Calculated properties

1. CMo₂N₂Nb (P3m1, #156), (112̄0)-oriented surface, slab thickness = 8.8 Å: PBE surface energy 2.52 J/m²
2. AsGa₃NP (Cm, #8), S substituting for As (SAs), with 16.7% sulfur: TPSS density of states N(E) averaged over approximately EF ± 0.4 eV 0.080 states/eV per atom
3. Pb₅SSe₂Te₂ (R3m, #160), (112̄0)-oriented surface, slab thickness = 8.8 Å: vdW-DF-C09 (remark: doubtful: it includes the strain energy of another functional's geometry) surface energy 0.52 J/m²
4. AlIn₄P₃Sb₂ (Cm, #8), (0 1 0)-oriented surface, slab thickness = 8.5 Å: r2SCAN+D3(BJ)-ATM computed minimum vertical band gap 1.378 eV
5. ThCr2Si2-type BaRh2As2 (I4/mmm): r2SCAN density of states N(E) averaged over approximately EF ± 0.4 eV 0.667 states/eV per atom
6. Ge₂PbSi (P3m1, #156), neutral Si-on-Ge antisite (SiGe) (next to 3 Ge and 1 Pb), 32-atom simulation cell, with respect to the elemental phases: PET-MAD-S 1.6 (machine-learned potential) E_f 0.23 eV
7. AlMg (Pmma, #51): LDA density of states N(E) averaged over approximately EF ± 0.4 eV 0.408 states/eV per atom
8. aluminum oxide (R3̄, #148), (112̄0)-oriented surface, slab thickness = 9.6 Å: r2SCAN computed bandgap energy 4.39 eV; vs experiment: bulk Al2O3 (α (sapphire), R-3c): band gap 8.8 eV
9. NiPd (R3̄m, #166), (112̄0)-oriented surface, slab thickness = 5.3 Å: PBE (remark: doubtful: it includes the strain energy of another functional's geometry) surface energy 1.69 J/m²
10. GeSnTe₃ (P2₁/c, #14): GLLB-SC me* 0.29 mₑ
11. Pd₂Pt (I4/mmm, #139), (0 0 1)-oriented surface, slab thickness = 17.8 Å: r2SCAN surface energy 1.75 J/m²
12. ScBN2 (C2/m), (001) surface, 14.6 Å film: SevenNet-0 (machine-learned potential) surface energy 0.75 J/m²
13. alpha-cadmium diphosphide: PET-MAD-S 1.6 (machine-learned potential) mean atomic volume 23.4 Å3/atom; vs experiment: volume 23.07 Å³/atom (diffraction)
14. C15 Cr₂Ta, Ti substituting for Ta (TiTa), with 25% titanium: PBE density of states N(E) averaged over approximately EF ± 0.4 eV 0.836 states/eV per atom
15. MoS₅SeW₂ (Cm, #8), two-dimensional structure, 1 ML: HSE06@PBE (remark: doubtful) E_vac − E_VBM 5.98 eV
16. Cd₂SSe (R3m, #160): PET-MAD-S 1.6 (machine-learned potential) mean atomic volume 27.0 Å3/atom
17. IrRu (P4/mmm, #123), (1 1 0)-oriented surface, slab thickness = 9.6 Å: WC density of states N(E) averaged over approximately EF ± 0.2 eV 1.321 states/eV per atom
18. orthorhombic iridium monosilicide, (0 0 1)-oriented surface, slab thickness = 12.5 Å: r2SCAN density of states N(E) averaged over approximately EF ± 0.2 eV 0.426 states/eV per atom
19. Ni₃Te₂ (P2₁/m, #11), (0 1 0)-oriented surface, slab thickness = 7.6 Å: LDA (remark: doubtful: it includes the strain energy of another functional's geometry) surface energy 1.04 J/m²
20. Cd₂Co₃Cu₃N₂ (P4̄m2, #115): r2SCAN density of states N(E) averaged over approximately EF ± 0.4 eV 0.443 states/eV per atom, spin polarization around the Fermi energy -54.30 %, largest on-site spin moment 1.247 Bohr magnetons
21. Ge₂MoSi₂W (P4mm, #99), (1 1 0)-oriented surface, slab thickness = 7.0 Å: PBE density of states N(E) averaged over approximately EF ± 0.2 eV 0.732 states/eV per atom
22. Ti₂Zr (P6̄m2, #187), Ta substituting for Zr (TaZr), 1 out of 12: r2SCAN unit-cell parameter a 4.731 angstrom, length of lattice vector c 2.913 angstrom, doped-site bond distance d_avg, averaged over the 11 nearest neighbours 2.926 angstrom, change in average atomic volume -0.675 %
23. Ta3NbS7Se (P3m1): PBE+D3(BJ) unit-cell parameter a 3.317 angstrom, length of lattice vector c 23.52 angstrom
24. 2H-SSeW, two-dimensional structure, 3-layer slab: r2SCAN+D3(BJ) cleaving energy 0.54 J/m²